r2SCAN run on Ca3Ir4Si4 (space group I-43m) finished: volume = 19 Å³/atom; vs measured: volume = 18.55 Å³/atom (diffraction)
r²SCAN+rVV10 run on NaCl-type TlBr finished: density-of-states mass of the electrons = 0.80 mₑ, electron mass in the lightest direction = 0.33 mₑ, electron mass in the heaviest direction = 0.33 mₑ, electrons' distance to the next band at their edge = 2.16 eV, density-of-states mass of the holes = 1.02 mₑ, hole mass in the lightest direction = 0.42 mₑ; vs measured: TlBr (cubic, Pm-3m): electron mass = 0.5 m_e (polaron), hole mass = 0.7 m_e (polaron)
r²SCAN+rVV10 run on Ca(BF4)F (space group C2/c) finished: density = 2.39 g/cm³, cohesive energy = 5.42 eV/atom
r²SCAN+rVV10, for the best-conducting or the mean polarisation run on Pt2GaAl3 (space group Pn-3m) finished: energy of the lowest plasmon for the best-conducting or the mean polarisation = 3.00 eV
HSE06 run on Th2O2SeS (space group P4mm) finished: calculated band gap = 1.8 eV
Boltzmann equation in PET-MAD (on a structure that the potential relaxed and DFT didn't) run on GaRhAc2O6 (space group R-3), temperature: 300 finished: mean lattice thermal conductivity at 300 K by the Boltzmann equation in a learned potential = 2.10 W/(m K), lattice thermal conductivity in its best direction at 300 K by the Boltzmann equation in a learned potential = 2.40 W/(m K), lattice thermal conductivity in its worst direction at 300 K by the Boltzmann equation in a learned potential = 2.00 W/(m K), ratio of the best direction's lattice thermal conductivity to the worst's at 300 K by the Boltzmann equation in a learned potential = 1.20, mean lattice thermal conductivity with one isotope of each element at 300 K by the Boltzmann equation in a learned potential = 2.20 W/(m K), mean width of the phonons, as a share of their frequency, at 300 K by the Boltzmann equation in a learned potential = 5.2 %
PBEsol, fully quasi-harmonic run on BaC6 (space group R-3m) finished: mean linear thermal expansion at 300 K in the full quasi-harmonic approximation by PBEsol = 4.9 10⁻⁶/K
r2SCAN run on Cs2AgCl (space group P4/mmm) finished: net magnetic moment = 0.0 μB/atom
PBEsol run on RbGaH4 (space group F-43m) finished: volume = 17 Å³/atom
r2SCAN run on AlVO4 (space group Cc) finished: density = 1.92 g/cm³, energy above competing phases = 39 meV/atom, cohesive energy = 6.09 eV/atom
r²SCAN+rVV10, for the best-conducting or the mean polarisation run on ThB2C (space group R-3m) finished: energy of the lowest plasmon for the best-conducting or the mean polarisation = 16.99 eV
r2SCAN run on LiPd2H2 (space group I4/mmm) finished: density = 7.60 g/cm³, energy above competing phases = 40 meV/atom, cohesive energy = 3.17 eV/atom, states at Fermi level = 0.18 per eV per atom